Computed values

crystal	symmetry	system	lab value	method	result
tetragonal CaTiO3 perovskite	-	+1.5% strain along the [110] axis, no transverse cell relaxation	-	HSE06 hybrid DFT	softest optical mode frequency at q = 0 (negative if unstable) -148.2 cm-1
monoclinic C6H6BrN	P21/m	pressurized to 6 GPa	C6H6BrN (P21/m) at ambient pressure: volume = 11.43 Å³/atom (120 K, diffraction)	HSE06+D3(BJ)	volume 8.6 Å3/atom